Crystal & Space group & System & Functional & Remark & Result & lab value \\
\hline
CaNb$_{2}$O$_{6}$ & Pbcn & - & r2SCAN & - & electronic part of the relative permittivity (ε$_{el}$) 4.37; ionic permittivity 14.7; optical index n 2.09; birefringence δ 0.122; sub-gap reflectivity R 0.125; electronic polarizability α$_{e}$ 14.3 Å³ per formula unit & refractive index = 2.1 (fersmite, single crystal, middle principal value) \\
Zn$_{2}$Ti$_{3}$O$_{8}$ & C2/m & electrons as charge carriers & HSE06+SOC & - & Seebeck coefficient α for a doping density of 1e+18/cm³ at room temperature -558 μV K⁻¹; Seebeck coefficient α for a doping density of 1e+19/cm³ at room temperature -362 μV K⁻¹; Seebeck coefficient α for a doping density of 1e+20/cm³ at room temperature -178 μV K⁻¹; Seebeck coefficient α for a doping density of 1e+21/cm³ at room temperature -60 μV K⁻¹ & - \\
CaCuAs & P6$_{3}$/mmc & temp. 600 K & r2SCAN & - & phonon frequency below which 50% of the heat is carried 71 cm⁻¹; phonon frequency below which 90% of the heat is carried 138 cm⁻¹ & - \\
Ca$_{2}$Co$_{2}$B$_{2}$P$_{4}$O$_{16}$(OH)$_{2}$·4H$_{2}$O & P$\bar{1}$ & - & r²SCAN+U & - & H–O nearest-neighbor distance 0.97 Å; B–O nearest-neighbor distance 1.46 Å; P–O nearest-neighbor distance 1.51 Å; Co–O nearest-neighbor distance 2.03 Å; Ca–O nearest-neighbor distance 2.34 Å & - \\
CaTa$_{2}$O$_{6}$ & C2/m & - & r2SCAN & - & average frequency weighted by the Ca partial VDOS 200 cm⁻¹; average frequency weighted by the Ta partial VDOS 188 cm⁻¹; average frequency weighted by the O partial VDOS 459 cm⁻¹ & - \\
RbLiCrO$_{4}$ & P31c & - & r2SCAN & - & Cr–O nearest-neighbor distance 1.64 Å; Li–O nearest-neighbor distance 1.93 Å; Rb–O nearest-neighbor distance 2.95 Å & - \\
Ga-1212 (Sr$_{2}$YCu$_{2}$GaO$_{7}$) & - & - & r2SCAN & - & volume per atom 12.9 Å³/atom & volume = 12.97 Å³/atom (diffraction) \\
ordered ZnSn$_{0.5}$Ge$_{0.5}$N$_{2}$ & Pmn2$_{1}$ & positive charge carriers (holes) & r²SCAN+SOC & The undoped crystal's own electrons and holes change the coefficient by 10 μV/K or more up to 10¹⁸ per cm³ at 900 K, and the second set's often at heavier doping and lower temperature too. Those values hang on the gap, and on giving electrons and holes the same relaxation time. r2SCAN usually makes a gap too narrow. HSE06 gives these bands a gap of 1.94 eV & Seebeck coefficient α for a doping density of 1e+18/cm³ at 600 K 638 μV K⁻¹; Seebeck coefficient α for a doping density of 1e+19/cm³ at 600 K 441 μV K⁻¹; Seebeck coefficient α for a doping density of 1e+20/cm³ at 600 K 253 μV K⁻¹; Seebeck coefficient α for a doping density of 1e+21/cm³ at 600 K 124 μV K⁻¹ & - \\
AgBiCr$_{2}$O$_{8}$ & P$\bar{3}$m1 & - & r2SCAN & has imaginary modes & lowest phonon frequency ω$_{min}$ (imaginary shown as negative) -56 cm⁻¹; highest lattice vibrational frequency 1049 cm⁻¹; highest LO phonon frequency at Γ 1048 cm⁻¹ & - \\
Ba$_{3}$Pt$_{2}$O$_{9}$ & R$\bar{3}$c & temp. 300 K & r2SCAN & metallic, and in good metals electrons carry most of the heat; the lattice part leaves out scattering by electrons, so may be too high & phononic part of the thermal conductivity 2.2 W/(m·K); isotopically pure lattice thermal conductivity 2.2 W/(m·K); phonon thermal conductivity κ$_{ph}$ in grains of size 100 nm 1.7 W/(m·K); lattice contribution to the thermal diffusivity 0.93 mm²/s; constant-volume volumetric heat capacity ρc_v 2.36 MJ/(m³ K); anharmonic phonon line width in % of frequency (heat-capacity-weighted average) 1.9 & - \\
CuFeS$_{2}$ & I$\bar{4}$2d & - & r2SCAN & - & rms vibrational amplitude of copper in the c direction at 298 K 0.122 Å; rms thermal displacement of Cu atoms normal to the c axis at 298 K 0.122 Å; rms vibrational amplitude of iron in the c direction at 298 K 0.099 Å; rms thermal displacement of Fe atoms normal to the c axis at 298 K 0.099 Å; rms vibrational amplitude of sulfur in the c direction at 298 K 0.101 Å; rms thermal displacement of S atoms normal to the c axis at 298 K 0.099 Å & - \\
PbPdF$_{4}$ & I4/mcm & - & r2SCAN & - & rms vibrational amplitude of lead along a single axis at T = 0 K 0.036 Å; rms vibrational amplitude of palladium along a single axis at T = 0 K 0.039 Å; rms vibrational amplitude of fluorine along a single axis at T = 0 K 0.069 Å & - \\